DFT results

1. Na4PtPd (space group R-3m): PET-OMat-S (machine-learned potential) G$_{Hill}$ 7.49 GPa, Young's modulus E in the Hill approximation 20.08 GPa, C11 31.50 GPa, C12 16.17 GPa, C13 16.31 GPa, C33 28.61 GPa
2. orthorhombic BeZn$_2$S$_2$Se (space group Imm2): GGA-PBEsol (remark: without LO-TO splitting) highest phonon wavenumber at q = 0 (without LO–TO splitting) 544 1/cm
3. tetragonal In$_3$PSb$_2$ (space group I4/mmm), +1.6% uniaxial strain along [001]: r²SCAN+D3(BJ) DOS near E$_F$ (about ±0.2 eV) 0.563 states/eV per atom
4. rock-salt ZnTe (space group Fm-3m): SCAN DOS near E$_F$ (about ±0.2 eV) 0.455 states/eV per atom, mean Fermi velocity ⟨v$_F$⟩ 6.687 10⁵ m/s
5. trigonal TaNbCN (space group P3m1), -1.2% uniaxial strain along [0001]: r²SCAN length of lattice vector a 3.005 Å, cell length c 5.662 Å, ρ 11.25 g/cm^3, mean nearest-neighbour distance 2.231 Å, distance from nitrogen to the closest atom in its first coordination shell 2.244 Å, largest N–ligand distance in the first coordination shell 2.256 Å
6. trigonal ordered HfS$_{1.5}$Se$_{0.5}$ (space group P3m1): optB88-vdW electron band mass 0.54 mₑ
7. cubic ordered Sn$_{0.75}$Si$_{0.25}$C (space group P$\bar{4}$3m), +2.4% biaxial strain in the (001) plane: optB86b-vdW calculated E$_g$^dir 1.454 eV
8. tetragonal Pd$_3$Pt$_5$ (space group I4/mmm), on the lattice of Ni5Pd3: GGA-PBE DOS near E$_F$ (about ±0.2 eV) 1.409 states/eV per atom
9. rock salt GeS (space group Fm$\bar{3}$m): r²SCAN cell volume per atom 19.5 Å^3/atom; vs experimental value: GeS (Pnma): volume 20.54 Å³/atom (diffraction)
10. zinc blende GaAs (space group F$\bar{4}$3m): DFT-LDA cell volume per atom 22.2 Å^3/atom; vs experimental value: volume 22.59 Å³/atom (diffraction)
11. monoclinic B$_6$N$_5$As (space group Cm): PBE+D3(BJ) calculated bandgap 0.00 eV
12. tetragonal PbSnHf$_2$O$_6$ (space group P4/mmm): GGA-PBEsol G$_{Hill}$ 86.11 GPa, Young's modulus E in the Hill approximation 222.2 GPa, C11 347.6 GPa, C12 91.26 GPa, C13 90.81 GPa
13. monoclinic CoNi$_7$SiGe$_7$ (space group Cm), +0.75% biaxial strain in the (100) plane: r²SCAN+rVV10 (remark: doubtful: the average over energy may be far from the value at the Fermi level itself, and can even change the other way) DOS near E$_F$ (about ±0.4 eV) 0.299 states/eV per atom
14. trigonal MgSiN$_2$ (space group P3m1), on the lattice of MgGeN2: GGA-PBEsol calculated bandgap 1.03 eV; vs experimental value: unstrained MgSiN2 (wurtzite-type superstructure, orthorhombic, Pna21): band gap 5.6 eV (powder, X-ray absorption and emission spectroscopy)
15. MgFeF4 (space group Cmmm), -0.75% uniaxial strain along [001]: rSCAN net magnetic moment μ 0.67 μ_B/atom
16. rutile-type MnF$_2$: GGA-PBE maximum site-projected spin moment 4.422 μ_B; vs experimental value: ordered moment 5 μB (rutile, for Mn)
17. monoclinic ordered In$_{0.5}$Ga$_{1.5}$O$_3$ (space group Cm), +3.6% biaxial strain in the (100) plane, other dimensions held: CHGNet 0.3.0 (machine-learned potential) E$_{strain}$ 24.77 meV per atom, average in-plane normal stress (+ tensile, − compressive) 8.345 GPa
18. orthorhombic Ta$_5$VC$_3$N$_3$ (space group Imm2): AM05 (remark: doubtful: it includes the strain energy of another functional's geometry) formation energy from the elements -0.69 eV/atom
19. tetragonal AlRh$_2$ (space group I4/mmm): GGA-PBE cell volume per atom 13.9 Å^3/atom
20. NbSe2, sheet: r²SCAN WF 5.67 eV
21. monoclinic Ni$_2$Cu$_3$Al$_3$ (space group C2/m), -1.5% biaxial strain in the (010) plane: PET-OMAD-S (machine-learned potential) E$_{strain}$ 4.155 meV per atom, average in-plane normal stress (+ tensile, − compressive) -3.749 GPa
22. rhombohedral ordered Hf$_{0.25}$Zr$_{0.25}$Ti$_{0.5}$N (space group R3m), +2% biaxial strain in the (0001) plane: PET-OMAD-S (machine-learned potential) cell volume per atom 10.7 Å^3/atom
23. NiAs-type IrSn (space group P6$_3$/mmc): GGA-PBE DOS near E$_F$ (about ±0.2 eV) 0.406 states/eV per atom, mean Fermi velocity ⟨v$_F$⟩ 7.536 10⁵ m/s
24. trigonal TaGeSi (space group P3$_2$12): GGA-PBEsol formation energy from the elements -0.41 eV/atom